{"compound": "Sr5Nb4O15", "space_group": "P-3c1", "expt.": "a = 5.655 Å (powder X-ray diffraction)", "method": "LDA", "lattice constant a [Å]": 5.593, "lattice constant c [Å]": 22.525}
{"compound": "rock-salt sodium chloride", "space_group": "Fm-3m", "expt.": "a = 5.6 Å (single crystal)", "method": "BEEF-vdW", "lattice constant a [Å]": 5.709}
{"compound": "orthorhombic zinc silicon nitride", "space_group": "Pna2₁", "method": "PBE", "formation energy [eV/atom]": -0.8}
{"compound": "orthorhombic La₂ZrS₅", "space_group": "Pnma", "expt.": "volume 21.71 Å³/atom (100 K, diffraction)", "method": "r2SCAN+D4", "volume [Å³/atom]": 22}